SnCo2Mg [No. 123] | LDA | bulk modulus B0 153 GPa
C4H10F4GeS2 [No. 14], at 3 GPa | HSE06+D3(BJ) (remark: doubtful) | electron band mass 2.00 mₑ
Zn2UP2O10 [No. 12] | r²SCAN | bulk modulus B0 90 GPa
rhombohedral LaGaO3 [R-3c], at 1.5 GPa | HSE06 | volume change -0.802 %
ScGaCu2S4 [No. 82] | r²SCAN | electron band mass 0.81 mₑ
LuAlO3 [R3m] | rSCAN | atomic volume 9.9 A^3/atom
SrIn2S4 [I422] | r²SCAN | orientationally averaged effective hole mass (harmonic average) 0.922 mₑ | modulus of rigidity (Hill average) 19.38 GPa | Hill Young's modulus EH 48.99 GPa | single-crystal elastic constant C11 53.55 GPa | single-crystal elastic constant C12 20.40 GPa
CrTiSr2O6 [No. 1] | PBE+U | formation energy -3.07 eV atom⁻¹
Mg4BeTe5 [No. 82] | LDA | orientationally averaged effective hole mass (harmonic average) 0.353 mₑ
cubic PbCsCl3, +3% uniaxial strain along [110] | PBEsol | atomic volume 35.8 A^3/atom; vs experiment: unstrained PbCsCl3 (Pm-3m): volume = 35.22 Å³/atom (diffraction)
TaNbGe [No. 129] | PET-OMat-S (machine-learned potential) (remark: without LO-TO splitting) | highest phonon wavenumber at q = 0 (without LO–TO splitting) 247 1/cm
GdNiP2 [P4/nmm] | PBEsol | density of states N(E) averaged over approximately EF ± 0.2 eV 0.760 states/eV per atom | spin polarization near the Fermi level -10.48 % | largest atomic spin magnetic moment 6.780 μ_B